Calculated properties

SevenNet-0 (machine-learned potential) predicts that monoclinic LaSbP₂ (Cm) has a G_VRH of 21.32 GPa, a Hill Young's modulus EH of 57.39 GPa, a Hill-averaged Poisson ratio of 0.346, a speed of sound (longitudinal, polycrystalline) of 4.081 km/s, a vt (polycrystal) of 1.981 km/s and an elastic-constant Debye temperature TD of 227.7 K.

PET-MAD-S 1.6 (machine-learned potential) gives orthorhombic ZrNb₂Mo₂ (Cmcm) a G_VRH of 39.60 GPa, a Hill Young's modulus EH of 108.0 GPa, a Hill-averaged Poisson ratio of 0.364, a speed of sound (longitudinal, polycrystalline) of 4.635 km/s, a vt (polycrystal) of 2.143 km/s and an elastic-constant Debye temperature TD of 273.9 K.

PET-MAD-S 1.6 (machine-learned potential) predicts that Ti2NbAl9 (Immm) has a G_VRH of 91.41 GPa, a Hill Young's modulus EH of 212.9 GPa, a Hill-averaged Poisson ratio of 0.165, a speed of sound (longitudinal, polycrystalline) of 7.731 km/s, a vt (polycrystal) of 4.898 km/s and an elastic-constant Debye temperature TD of 641.0 K.

SevenNet-0 (machine-learned potential) gives ScNi5Ga7 (Imm2) a G_VRH of 31.44 GPa, a Hill Young's modulus EH of 87.05 GPa and a Hill-averaged Poisson ratio of 0.384.

PET-MAD-S 1.6 (machine-learned potential) predicts that tetragonal Ba₈Ca (I4/mmm) has a G_VRH of 4.42 GPa, a Hill Young's modulus EH of 11.11 GPa, an elastic constant C11 of 17.65 GPa, an elastic constant C12 of -1.15 GPa, an elastic constant C13 of 6.35 GPa and an elastic constant C33 of 9.73 GPa.

PET-OMat-S (machine-learned potential) gives Cu4Mg2TiSnS2Te6 (Cm) a G_VRH of 16.23 GPa, a Hill Young's modulus EH of 43.86 GPa, a Γ-point frequency of the computational cell's topmost phonon branch of 367.0 cm-1, a Cu₂MgSnSTe₃–Cu₂MgTiSTe₃ mixing energy (Cm endmembers as reference) of 0.910 meV per atom, a Hill-averaged Poisson ratio of 0.351 and a speed of sound (longitudinal, polycrystalline) of 3.781 km/s.

PET-OMat-S (machine-learned potential) predicts that CrCoNi2 (P4/mmm) has a G_VRH of 110.4 GPa, a Hill Young's modulus EH of 278.2 GPa, an elastic constant C11 of 293.4 GPa, an elastic constant C12 of 153.2 GPa, an elastic constant C13 of 140.9 GPa and an elastic constant C33 of 284.8 GPa.

PET-MAD-S 1.6 (machine-learned potential) predicts that Na3WO3F3 (R3) has a G_VRH of 27.83 GPa, a Hill Young's modulus EH of 70.77 GPa, an elastic constant C11 of 96.50 GPa, an elastic constant C12 of 38.45 GPa, an elastic constant C13 of 31.90 GPa and an elastic constant C33 of 72.87 GPa.

MACE-MPA-0 (machine-learned potential) gives trigonal HfTa₃C₂ (P3̄m1) a G_VRH of 90.36 GPa, a Hill Young's modulus EH of 237.9 GPa, an elastic constant C11 of 406.1 GPa, an elastic constant C12 of 138.0 GPa, an elastic constant C13 of 127.9 GPa and an elastic constant C33 of 351.4 GPa.

PET-OMat-S (machine-learned potential) gives orthorhombic Nb₆Mo₅Ge (Immm) a G_VRH of 69.14 GPa, a Hill Young's modulus EH of 185.9 GPa, a Hill-averaged Poisson ratio of 0.344, a speed of sound (longitudinal, polycrystalline) of 5.671 km/s, a vt (polycrystal) of 2.762 km/s and an elastic-constant Debye temperature TD of 359.7 K.

EAM (force field) predicts that Ti4Co2Al5 (P2/m) (remark: doubtful: it relaxed to a cell whose proportions differ from the given one's by over 8%) has a G_VRH of 27.46 GPa, a Hill Young's modulus EH of 71.98 GPa, a Hill-averaged Poisson ratio of 0.310, a speed of sound (longitudinal, polycrystalline) of 4.970 km/s, a vt (polycrystal) of 2.605 km/s and an elastic-constant Debye temperature TD of 340.3 K.

Experiment gives MgTiO3 (R-3) a Debye temperature of 687 K (from elastic constants, from the density and sound velocities measured by Liebermann). Experiment gives MgTiO3 (ilmenite structure, R-3) a longitudinal speed of sound of 8.38 km/s (polycrystal) and a transverse speed of sound of 4.49 km/s (polycrystal). rigid-ion Morse (force field) predicts that triclinic MgTiO₃ (P1̄) has a G_VRH of 29.69 GPa, a Hill Young's modulus EH of 78.43 GPa, a Hill-averaged Poisson ratio of 0.321, a speed of sound (longitudinal, polycrystalline) of 6.383 km/s, a vt (polycrystal) of 3.277 km/s and an elastic-constant Debye temperature TD of 448.8 K.